Calculated properties

Formula  Space group  System  Functional  Remark  net spin moment [μB per atom]  expt.
CsNa2CeCl6  R3  -  PBE0  -  0.1  -
cubic Mn4 Ti1 Zr1  F4̄3m, cubic  -  WC  -  0.4  -
trigonal C4 Cr1 Hf1 Si2  P3m1, trigonal  -  r2SCAN+rVV10  -  0.2  -
MnFeAl2  P4/mmm  -  DFT (LDA)  -  0.6  MnFeAl2 (alloy, Pm-3m): saturation moment per atom 0.4725 μB (5 K, vibrating sample magnetometry)
rhombohedral F6 Mo1 Pb1  R3̄m, rhombohedral  keeping the BaMoF₆ lattice  LDA+SOC  -  0.2  -
rhombohedral Co1 Fe1 O3  R3c, rhombohedral  keeping the TiFeO₃ lattice  DFT (r2SCAN)  -  0.4  -
rhombohedral Au1 F6 Fe1  R3̄, rhombohedral  +1.6% biaxial strain in (101̄0), no Poisson relaxation  r2SCAN+rVV10  -  0.4  -
Sn2Mn2S3Te  Pm  -  DFT-PBEsol  -  0.0  -
Cs2KMoBrF5  I4mm  -1.5% biaxial strain in the (001) plane  DFT-PBEsol  -  0.3  -
orthorhombic Fe2 Os1 Ru1 Si4 Sr2  C222, orthorhombic  -  DFT (LDA)  not the ground state  0.3  -
Ba2VS2Se2  I4/mmm  -  PBEsol+SOC  -  0.1  -
AgMnO2  C2/m  -1% biaxial strain in the (100) plane  DFT (r2SCAN)  not the ground state  1.0  -
orthorhombic Fe2 O1 Se3 Zn2  C222, orthorhombic  -  DFT-PBEsol  -  0.0  -
monoclinic Pt1 Se6 Sn1 V1  Cm, monoclinic  -  rVV10  -  0.1  -
Mn2GeSiAs4  I-4  -  DFT (r2SCAN)  not the ground state  1.2  -
FePt2Zn  P4/mmm  -  hybrid DFT (HSE06)  -  1.0  -
orthorhombic Cl3 F1 Rb2 V1  Immm, orthorhombic  +1.6% axial strain in the [001] direction  DFT-PBEsol  not the ground state  0.4  -
Mn3Ga  Fm-3m  -  DFT (LDA)  -  0.0  Mn3Ga (cubic D0_3, Fm-3m): saturation moment per atom 0.133 μB (film, 300 K, on V-buffered MgO, possible atomic disorder)
orthorhombic Au5 Cr1  Cmmm, orthorhombic  -2.25% biaxial strain in (001), no Poisson relaxation  HSEsol  -  0.0  -
orthorhombic Ir1 Ni1 Rh1 Ta1  Pmmm, orthorhombic  keeping the HfIrRhNi lattice  r2SCAN+rVV10  -  0.2  -
trigonal As2 Gd1 Li3  P3̄m1, trigonal  -  PBEsol+U  -  1.2  -
rhombohedral La1 O6 Ru1 Sr2  R3̄, rhombohedral  -  hybrid DFT (HSE06)  not the ground state  0.3  -
trigonal Mo1 Re3 Se2 Te6  P3m1, trigonal  -  DFT (LDA)  -  0.0  -
trigonal Ac1 Cu1 O6 Te1  P312, trigonal  +3.6% [112̄0]/[0001] shear strain  mBEEF  -  0.2  -